Computed values

r²SCAN gives Y2BeAlBO7 [P21] a V/N of 10 Å^3/atom.
r²SCAN predicts that AgInS2 [No. 166] has a V/N of 20 Å^3/atom. Measurements on it find a volume of 19.76 Å³/atom (diffraction).
r²SCAN gives VNiRh [No. 44] a V/N of 12 Å^3/atom.
r²SCAN predicts that Mn2InN [R-3m] has a V/N of 15 Å^3/atom.
r²SCAN gives SrZnAlF7 [No. 15] a V/N of 12 Å^3/atom.
r²SCAN predicts that Lu7ScHf6N14 [No. 148] has a V/N of 12 Å^3/atom.
r²SCAN predicts that InTaO3 [No. 15] (no spin) has a V/N of 15 Å^3/atom.
r²SCAN predicts that Rb2Rh4SiAs3 [Amm2] has a V/N of 23 Å^3/atom.
GGA-PBEsol predicts that BaHfTi2N4 [No. 129] has a V/N of 14 Å^3/atom.
r2SCAN+rVV10 predicts that Li2VF6 [No. 136] has a V/N of 10 Å^3/atom.
r²SCAN gives SrGaAlSiO6 [No. 14] a V/N of 11 Å^3/atom.
GGA-PBEsol predicts that Mo2BC [Cmcm] has a V/N of 10 Å^3/atom.
r²SCAN gives NiGaSn [No. 216] a V/N of 17 Å^3/atom.
r²SCAN gives La2Pd [No. 227] a V/N of 30 Å^3/atom.
r²SCAN gives SrCa2N2 [C2/m] a V/N of 20 Å^3/atom.
r2SCAN+D4 predicts that Ti2N3H2 [No. 166] has a V/N of 9 Å^3/atom.
r2SCAN+D4 predicts that SbTe2 [No. 166] has a V/N of 33 Å^3/atom.
r²SCAN predicts that Sc2Pt [No. 62] has a V/N of 20 Å^3/atom. As measured, it has a volume of 20.24 Å³/atom (diffraction).
r2SCAN+rVV10 gives Cu2CdSnTe2Se2 [No. 42] a V/N of 27 Å^3/atom.
r²SCAN gives GdZr2N3 [No. 164] a V/N of 13 Å^3/atom.
r²SCAN predicts that Zr2Fe3Ni [R-3m] has a V/N of 15 Å^3/atom.
r²SCAN gives tetragonal Pt3Al [No. 127] a V/N of 15 Å^3/atom.
r²SCAN gives ZrTa2Si2C2 [No. 166] a V/N of 14 Å^3/atom.
r²SCAN predicts that Ta4SiC3 [No. 194] has a V/N of 12 Å^3/atom.